compound, symmetry, system, expt., theory, remark, result
Y2Pt6Al, -, "(001) film, about 12 Å thick (on the ordered crystal's own axes), with Cu for the outermost Pt", -, DFT-HSE06, -, density of states within about 0.2 eV of the Fermi level 0.333 states/eV per atom
L10 CoPt, "P4/mmm, #123", -, "ordered moment 1.7 μB (for Co, on a powder)", optPBE-vdW, -, density of states within about 0.4 eV of the Fermi level 1.188 states/eV per atom; spin polarisation near the Fermi level -52.61 %; largest spin moment on one atom 1.802 μB
TaRuRh2, Cmcm, -, -, DFT-HSE06, -, density of states within about 0.4 eV of the Fermi level 0.507 states/eV per atom; energy of mixing from TaRh3 and TaRu3 in the P63/mmc structure -34.56 meV/atom
Y2ScInO, "P4/mmm, #123", "neutral Y on the In site (Y_In), supercell of 30 atoms", -, DFT-r2SCAN, -, mean outward shift of the defect site's first shell of neighbours 0.026 Å; largest shift of a host atom 0.068 Å
YGaAlN3, "Imm2, #44", -, -, HSE06@PBE, -, calculated band gap 2.7 eV
Sc3Pd2In3, "P-62m, #189", "Pb atom occupying an In lattice site (Pb_In), 1 in every 9 substituted", -, vdW-DF2, doubtful: it includes the strain energy of another functional's geometry, substitution energy 0.3 eV
NiSe2O5, C2/c, "Fe substituting for Ni, 1 in 4", -, DFT-r2SCAN, -, lattice constant a 7.916 Å; lattice constant b 10.52 Å; lattice constant c 5.758 Å; mean distance from the doped site to its 6 nearest neighbours 2.119 Å; change in volume per atom 1.283 %
CsRbAs3, Fmmm, "Sr substituting for Cs, 1 in 6", -, DFT-HSE06, -, calculated widest gap near the Fermi level 0.511 eV; calculated gap between filled and empty levels 0.000 eV
NbMoSn4, "I4/mcm, #140", "Bi atom occupying a Sn lattice site (Bi_Sn), 1 in every 16 substituted", -, optB88-vdW, doubtful: it includes the strain energy of another functional's geometry, substitution energy 0.4 eV
PbHfO3(10-11) surface, "R-3, #148", 13.9 Å thin film, "bulk PbHfO3 (perovskite, Pbam): band gap 3.4 eV (optical measurement)", BLYP, -, calculated smallest direct gap 2.553 eV
monoclinic Y2O3, -, "Cd atom occupying an Y lattice site (Cd_Y) (site 1 of 3), 1 in every 18 substituted", -, DFT-r2SCAN, -, substitution energy 8.4 eV
MoCr8, "I4/mmm, #139", -, -, DFT-PBEsol, without LO-TO splitting, top optical phonon 359 cm⁻¹
TaN, "I41md, #109", "P atom occupying a N lattice site (P_N), 1 in every 18 substituted", -, SevenNet-0 (machine-learned potential), -, substitution energy 3.0 eV
Cr2CoGe, F-43m, -, -, DFT-PBEsol, doubtful, lattice constant a 5.694 Å
K2Pt(110) surface, "Fm-3m, #225", 10.6 Å thin film, -, DFT-HSE06, -, surface energy 0.2 J/m²
KCuFCl2, "I4/mcm, #140", -, -, DFT-PBEsol, -, volume 19 Å³ per atom
Nb4GaTe6Se2, "Imm2, #44", "neutral Se monovacancy (V_Se), 26-site supercell, all Δμ = 0 relative to the elemental phases", -, DFT-PBEsol, -, defect formation energy 3.8 eV
Ru2Cu7Al3, "P3m1, #156", "neutral Cu monovacancy (V_Cu) (next to 3 Al and 8 Cu), 36-site supercell, all Δμ = 0 relative to the elemental phases", -, optB88-vdW, doubtful: it includes the strain energy of another functional's geometry, defect formation energy 0.1 eV
Hg3SSe2(010) surface, "Cc, #9", 6.4 Å thin film, -, HSEsol, -, ionization potential 5.8 eV
AgCuGa2Se2Te2, "C2, #5", "Sb atom occupying a Te lattice site (Sb_Te), 1 in every 10 substituted", -, vdW-DF3-opt2, doubtful: it includes the strain energy of another functional's geometry, substitution energy 0.9 eV
K2FeGeTe4, "I-42m, #121", "Ga atom occupying a Fe lattice site (Ga_Fe), 1 in every 4 substituted", -, DFT-r2SCAN, "doubtful: the moment doesn't fit the electron count, so bands are partly filled on this k-mesh", net spin moment of the cell 11.25 μB; largest spin moment on one atom 3.500 μB
SrLa2O4, "Fd-3m, #227", "Hf atom occupying a La lattice site (Hf_La), 1 in every 8 substituted", -, DFT-HSE06, -, calculated widest gap near the Fermi level 3.897 eV; calculated gap between filled and empty levels 0.301 eV; net spin moment of the cell 1 μB; largest spin moment on one atom 0.034 μB
Ca2GaAl2, "C2/m, #12", "Li atom occupying a Ga lattice site (Li_Ga), 1 in every 6 substituted", -, DFT-HSE06, -, density of states within about 0.4 eV of the Fermi level 0.408 states/eV per atom
TiV13Co2, "Cm, #8", distant dopant pair, -, DFT-HSE06, -, density of states within about 0.4 eV of the Fermi level 0.848 states/eV per atom